According to rev-vdW-DF2, PbCdSnTe₄ (R3m, no. 160) (uniaxially strained by -4.5% along [0001]) has a lattice constant a of 4.504 Å, a lattice constant c of 37.25 Å, a density of 7.223 g/cm³, a mean distance to the nearest neighbour of 3.062 Å, a shortest distance from Pb to its first shell of neighbours of 3.195 Å and a longest distance from Pb to its first shell of neighbours of 3.213 Å.
According to PBE, Mn₃B₃C (P6₃/mmc, no. 194) has a lattice constant a of 3.457 Å and a lattice constant c of 14.34 Å.
As measured, LaAlO3 (Pm-3m) has a = 3.792 Å (cubic, cubic cell). As measured, LaAlO3 (rhombohedral perovskite, R-3c) has a density of 6.51 g/cm³. At the PBE level, cubic perovskite LaAlO₃ shows a lattice constant a of 3.812 Å, a density of 6.409 g/cm³, a mean distance to the nearest neighbour of 2.064 Å, a shortest distance from O to its first shell of neighbours of 1.906 Å and a longest distance from O to its first shell of neighbours of 1.906 Å.
According to PBEsol, IrNi₃Ge₂Si₂ (Pm, no. 6) has a lattice constant a of 5.301 Å, a lattice constant b of 3.393 Å, a lattice constant c of 5.827 Å, a density of 9.028 g/cm³, a mean distance to the nearest neighbour of 2.328 Å and a β of the conventional cell of 90.25 °.
In experiments on LiVS2 (P-3m1), a = 3.38, c = 6.138 Å (filled CdI2 type, 293 K). At the PBE level, 1T-LiVS₂ (remark: not the ground state) shows a lattice constant a of 3.486 Å, a lattice constant c of 6.059 Å, a density of 3.177 g/cm³ and a mean distance to the nearest neighbour of 2.484 Å.
According to PBE+U, Sr₅Ni₂Cr₃O₁₄ (C2/m, no. 12) has a lattice constant a of 9.638 Å, a lattice constant b of 5.661 Å, a lattice constant c of 11.74 Å and a β of the conventional cell of 91.80 °.
Experimentally, CuI (P63mc) has a = 4.31 Å (hP4). Experimentally, CuI (marshite, F-43m) has a density of 5.63 g/cm³. At the PBE level, wurtzite CuI shows a lattice constant a of 4.288 Å, a lattice constant c of 7.058 Å, a density of 5.627 g/cm³, a mean distance to the nearest neighbour of 2.631 Å, a shortest distance from I to its first shell of neighbours of 2.631 Å and a longest distance from I to its first shell of neighbours of 2.633 Å.
At the LDA level, HfVTiO6 (P3m1) (at 15 GPa) shows a lattice constant a of 3.370 Å, a lattice constant c of 8.057 Å, a density of 7.824 g/cm³, a mean distance to the nearest neighbour of 1.991 Å, a shortest distance from V to its first shell of neighbours of 1.903 Å and a longest distance from V to its first shell of neighbours of 2.027 Å.
In experiments on HfTe5 (Cmcm), a = 3.971, b = 14.499, c = 13.729 Å (295 K, powder diffraction, on the paper's own axes) and the density is 6.806 g/cm³ (298 K, pycnometry). At the PBE+D3(BJ) level, HfTe₅ (Cmcm, no. 63) shows a lattice constant a of 3.957 Å, a lattice constant b of 14.31 Å, a lattice constant c of 13.61 Å, a density of 7.035 g/cm³ and a mean distance to the nearest neighbour of 2.891 Å.
According to PBEsol, Mn₂PtPd (Pmmm, no. 47) (uniaxially strained by +2.4% along [100]) has a lattice constant a of 2.822 Å, a lattice constant b of 3.600 Å, a lattice constant c of 5.541 Å, a density of 12.14 g/cm³, a mean distance to the nearest neighbour of 2.672 Å and a shortest distance from Pt to its first shell of neighbours of 2.669 Å.
At the PBE level, InGa₃O₆ (Cm, no. 8) (uniaxially strained by -1% along [100]) shows a lattice constant a of 12.68 Å, a lattice constant b of 3.187 Å, a lattice constant c of 6.027 Å, a density of 5.875 g/cm³, a mean distance to the nearest neighbour of 1.910 Å and a shortest distance from O to its first shell of neighbours of 1.844 Å.
According to PBE, CdZnSSe (P3m1) (+1% biaxial strain in the (0001) plane) has a lattice constant a of 4.161 Å, a lattice constant c of 6.712 Å, a density of 4.765 g/cm³, a mean distance to the nearest neighbour of 2.450 Å, a shortest distance from S to its first shell of neighbours of 2.357 Å and a longest distance from S to its first shell of neighbours of 2.560 Å.
At the PBE+D3(BJ) level, AuGaCl4 (C2/m) (at 3 GPa) shows a lattice constant a of 11.69 Å, a lattice constant b of 3.525 Å, a lattice constant c of 6.890 Å, a density of 5.234 g/cm³ and a mean distance from the Cl site to its first shell of neighbours of 2.394 Å.
According to PBEsol, a sheet of Fe2SSe has a lattice constant a of 3.615 Å, a lattice constant b of 7.176 Å, a mean distance to the nearest neighbour of 2.175 Å, a height between the outermost atoms of 2.795 Å and a longest distance from Fe to its first shell of neighbours of 2.571 Å.
At the PBEsol level, Ti₂HgN₂ (P4mm, no. 99) (at a pressure of 10 GPa) shows a lattice constant a of 3.819 Å, a lattice constant c of 5.012 Å, a density of 7.369 g/cm³, a mean distance to the nearest neighbour of 2.003 Å, a shortest distance from Hg to its first shell of neighbours of 2.169 Å and a longest distance from Hg to its first shell of neighbours of 2.169 Å.
At the PBEsol level, LiRh₂As (Fm3̄m, no. 225) (at a pressure of 12 GPa) shows a lattice constant a of 5.751 Å, a density of 10.05 g/cm³, a mean distance to the nearest neighbour of 2.490 Å, a shortest distance from As to its first shell of neighbours of 2.490 Å, a longest distance from As to its first shell of neighbours of 2.490 Å and a change in volume of -5.355 %.
Experiment gives unstrained ZnMn2O4 (hetaerolite, I41/amd) a density of 5.18 g/cm³. According to PBE, ZnMn₂O₄ (Imma, no. 74) (+1% (001) biaxial strain) has a lattice constant a of 5.924 Å, a lattice constant b of 6.032 Å, a lattice constant c of 8.606 Å, a density of 5.167 g/cm³, a mean distance to the nearest neighbour of 1.963 Å and a shortest distance from O to its first shell of neighbours of 1.915 Å.
Experimentally, LaMn2Si2 (I4/mmm) has a = 4.114, c = 10.611 Å (ThCr2Si2 type, powder, X-ray diffraction). According to PBEsol, LaMn₂Si₂ (I4/mmm, no. 139) has a lattice constant a of 3.966 Å, a lattice constant c of 10.51 Å, a density of 6.128 g/cm³, a mean distance to the nearest neighbour of 2.509 Å, a shortest distance from La to its first shell of neighbours of 3.113 Å and a longest distance from La to its first shell of neighbours of 3.291 Å.
At the PBEsol level, Sc₃In₂N₅ (R3̄m, no. 166) (+1.5% (0001) biaxial strain) shows a lattice constant a of 3.282 Å, a lattice constant c of 38.59 Å, a density of 6.012 g/cm³, a mean distance to the nearest neighbour of 2.272 Å, a shortest distance from In to its first shell of neighbours of 2.330 Å and a longest distance from In to its first shell of neighbours of 2.332 Å.
According to PBEsol, ZrTiPd₂Sn₂ (P4̄m2, no. 115) (at a pressure of 4 GPa) has a lattice constant a of 4.358 Å, a lattice constant c of 6.166 Å, a density of 8.355 g/cm³, a mean distance to the nearest neighbour of 2.661 Å, a shortest distance from Zr to its first shell of neighbours of 2.696 Å and a longest distance from Zr to its first shell of neighbours of 2.696 Å.
According to PBE+D3(BJ), Ca₃Ga₂O₅Cl₂ (I4/mmm, no. 139) (uniaxially strained by +1% along [110]) has a lattice constant a of 3.846 Å, a lattice constant c of 23.03 Å, a density of 4.002 g/cm³, a mean distance to the nearest neighbour of 2.221 Å, a shortest distance from Ca to its first shell of neighbours of 2.404 Å and a longest distance from Ca to its first shell of neighbours of 2.893 Å.
As measured, unstrained HfTiO4 (Pbcn) has a density of 7.21 g/cm³. According to PBEsol, HfTiO₄ (P2₁, no. 4) (-0.75% (001) biaxial strain) has a lattice constant a of 4.896 Å, a lattice constant b of 4.987 Å, a lattice constant c of 5.134 Å, a density of 7.793 g/cm³, a mean distance to the nearest neighbour of 1.977 Å and a shortest distance from Hf to its first shell of neighbours of 2.015 Å.
At the PBEsol level, Ge₂STe (Cm, no. 8) (-2% (100) biaxial strain) shows a lattice constant a of 7.262 Å, a lattice constant b of 3.902 Å, a lattice constant c of 6.664 Å, a density of 5.657 g/cm³, a mean distance to the nearest neighbour of 2.570 Å and a shortest distance from Ge to its first shell of neighbours of 2.484 Å.
Experiment gives Sn (I41/amd) a density of 7304 kg/m³ (293 K). At the r2SCAN level, Sn (R3̄, no. 148) shows a lattice constant a of 11.38 Å, a lattice constant c of 6.723 Å, a density of 6.270 g/cm³ and a mean distance to the nearest neighbour of 2.866 Å.
At the PBE level, Sc₂TaNbN₄ (P3m1, no. 156) (at a pressure of 2.5 GPa) shows a lattice constant a of 3.078 Å, a lattice constant c of 21.18 Å, a density of 8.024 g/cm³, a mean distance to the nearest neighbour of 2.200 Å, a shortest distance from Nb to its first shell of neighbours of 2.139 Å and a longest distance from Nb to its first shell of neighbours of 2.267 Å.
In the lab, NbCoSb (F-43m) shows a = 5.897 Å (half-Heusler, JCPDS reference card, X-ray diffraction) and a density of 8.844 g/cm³ (half-Heusler, polycrystal, from lattice constant, hot pressed at 900 C, X-ray density). According to PBEsol, half-Heusler NbCoSb has a lattice constant a of 5.899 Å, a density of 8.853 g/cm³, a mean distance to the nearest neighbour of 2.554 Å, a shortest distance from Co to its first shell of neighbours of 2.554 Å and a longest distance from Co to its first shell of neighbours of 2.554 Å.
According to PBEsol, HfTi2Si3 (Cmmm) has a lattice constant a of 3.693 Å, a lattice constant b of 4.315 Å, a lattice constant c of 11.38 Å, a density of 6.569 g/cm³, a mean distance to the nearest neighbour of 2.623 Å and a shortest distance from Ti to its first shell of neighbours of 2.598 Å.
At the PBEsol level, Ag₅As (R32, no. 155) (+1.6% (0001) biaxial strain) shows a lattice constant a of 5.113 Å, a lattice constant c of 13.68 Å, a density of 9.876 g/cm³, a mean distance to the nearest neighbour of 2.841 Å, a shortest distance from As to its first shell of neighbours of 2.847 Å and a longest distance from As to its first shell of neighbours of 2.952 Å.
At the PBEsol level, InAl₂N₃ (Cm, no. 8) shows a lattice constant a of 11.85 Å, a lattice constant b of 3.237 Å, a lattice constant c of 7.768 Å, a density of 4.861 g/cm³, a mean distance to the nearest neighbour of 1.931 Å and a β of the conventional cell of 104.8 °.
At the PBEsol level, TaNbV₂N₄ (Pmm2, no. 25) (+1% (001) biaxial strain) shows a lattice constant a of 2.876 Å, a lattice constant b of 5.553 Å, a lattice constant c of 4.873 Å, a density of 9.211 g/cm³, a mean distance to the nearest neighbour of 2.130 Å and a shortest distance from N to its first shell of neighbours of 2.122 Å.
Measurements on YRh (Pm-3m) find a = 3.41 Å (CsCl type, 298 K). According to r2SCAN, B2 YRh has a lattice constant a of 3.415 Å, a density of 7.995 g/cm³ and a mean distance to the nearest neighbour of 2.958 Å.
According to PBE, Mg3Be3Zn2S8 (C2/m) (at 2 GPa) has a lattice constant a of 24.22 Å, a lattice constant b of 3.441 Å, a lattice constant c of 6.536 Å, a density of 3.020 g/cm³, a mean distance to the nearest neighbour of 2.254 Å and a shortest distance from Mg to its first shell of neighbours of 2.424 Å.